Calculated properties

Q: What does r²SCAN+rVV10 give for tetragonal Pd-Au-Al compound Pd₂AuAl₃ (P4/mmm)?
A: The theoretical band gap Eg is 0.00 eV.

Q: What does HSE06 give for SnGe2SeTe2 (Cm)?
A: The theoretical band gap Eg is 0.72 eV.

Q: What does HISS give for cubic zinc silicide (Zn₄Si) (Im3̄m)?
A: The theoretical band gap Eg is 0.00 eV.

Q: What does r2SCAN give for cubic Y-Ag-Cu-In compound YAgCuIn (F4̄3m) (using the ScAgCuIn cell parameters)?
A: The theoretical band gap Eg is 0.00 eV.

Task: estimate the r2SCAN result for monoclinic Cd2 Mg1 S1 Te3 Zn1 (Pm).
Answer: theoretical band gap Eg 0.95 eV

Q: What does PBE0 give for monoclinic Cu2 Ni1 O4 Si1 (P2/m) (uniaxial [001] strain of -0.8%)?
A: The theoretical band gap Eg is 3.81 eV.

Task: estimate the HSE06 result for triclinic Ag1 Cd1 Ga1 S1 Se2 (P1) (using the MgAgGaSe₂S cell parameters).
Answer: theoretical band gap Eg 1.20 eV

Q: What does rev-vdW-DF2 give for monoclinic H1 Se1 Tl1 (Pm)?
A: The theoretical band gap Eg is 0.39 eV.

Q: What does DD-r²SCANH give for CaTiF6 (Fm-3m)?
A: The theoretical band gap Eg is 11.12 eV.

Q: What does HSE06 give for orthorhombic barium strontium oxide (BaSr₃O₄) (Cmmm)?
A: The theoretical band gap Eg is 4.16 eV.

Task: estimate the HSE03 result for rhombohedral rubidium dichloroiodide (R3̄m).
Answer: theoretical band gap Eg 3.13 eV

Task: estimate the HSE06 result for trigonal magnesium thallium bismuth chloride (MgTlBiCl₆) (P312).
Answer: theoretical band gap Eg 4.58 eV

Q: What does HSE06+D3(BJ) give for orthorhombic silicon monosulfide (Cmc2₁) (under biaxial strain of +1% in the (010) plane) (remark: doubtful)?
A: The theoretical band gap Eg is 0.62 eV.

Q: What does r2SCAN give for tetragonal cobalt distannide (I4/mcm) (+3% strain along the [110] axis, no transverse cell relaxation)?
A: The theoretical band gap Eg is 0.00 eV.

Q: What does HSE06 give for Ca3Zn3BiSb2H3 (R3)?
A: The theoretical band gap Eg is 1.41 eV.

Task: estimate the AM05 result for Heusler ScPd₂Sn.
Answer: theoretical band gap Eg 0.00 eV
When it is measured, the band gap is 0 eV (a metal, no gap).

Q: What does r²SCAN+D3(BJ) give for trigonal Hf1 S3 Se3 Sn2 (P3m1)?
A: The theoretical band gap Eg is 0.90 eV.

Task: estimate the HSE06 result for monoclinic Al2 B2 Ga1 N5 (Cm) (+5.4% shear, axes [001] and [010]).
Answer: theoretical band gap Eg 4.23 eV

Task: estimate the B1WC result for tetragonal beryllium cadmium sulfide (BeCd₄S₅) (I4̄m2).
Answer: theoretical band gap Eg 2.29 eV

Q: What does HSE06 give for rhombohedral As1 Cl6 K2 Tl1 (R3) (remark: doubtful: the cell may not be fully relaxed)?
A: The theoretical band gap Eg is 3.12 eV.

Q: What does TASK give for monoclinic indium gallium vanadium oxide (InGaV₂O₈) (C2/m)?
A: The theoretical band gap Eg is 3.94 eV.

Task: estimate the HSE06 result for tetragonal Zr-Ni-Al compound ZrNi₆Al (P4/mmm) (external pressure of 4 GPa).
Answer: theoretical band gap Eg 0.00 eV

Q: What does PBEsol give for trigonal C1 N5 Zr6 (P3̄m1) (using the Ti₆CN₅ cell parameters)?
A: The theoretical band gap Eg is 0.00 eV.

Task: estimate the HISS result for monoclinic Ge1 S2 Se2 Sn1 (Cm) (using the ZrSnS₂Se₂ cell parameters).
Answer: theoretical band gap Eg 1.33 eV

Task: estimate the WC result for orthorhombic Al1 As2 Bi2 Ga3 (Cmm2).
Answer: theoretical band gap Eg 0.00 eV

Task: estimate the HISS result for Al4P2BiSb (P-4m2).
Answer: theoretical band gap Eg 1.09 eV

Task: estimate the DD-RSH-CAM result for 3R-tungsten disulfide (R3m) (+4.5% shear, axes [112̄0] and [0001]).
Answer: theoretical band gap Eg 1.77 eV
In the lab, unstrained WS2 (3R, R3m) shows an optical gap of 2.07 eV.

Task: estimate the r2SCAN result for tetragonal Co-Zn compound Co₄Zn (I4/m) (external pressure of 8 GPa).
Answer: theoretical band gap Eg 0.00 eV

Task: estimate the HSE06 result for stannite Ag₂CoSnS₄ (under biaxial strain of -0.8% in the (100) plane).
Answer: theoretical band gap Eg 1.55 eV

Q: What does PBEsol give for orthorhombic Al1 As3 In3 N1 (Pmm2) (external pressure of 2 GPa)?
A: The theoretical band gap Eg is 0.00 eV.

Q: What does r²SCAN+SOC give for tetragonal tin ditelluride (I4/mmm)?
A: The theoretical band gap Eg is 0.00 eV.

Q: What does HSE06 give for hexagonal Cl2 I1 Na1 (P6₃/mmc)?
A: The theoretical band gap Eg is 2.44 eV.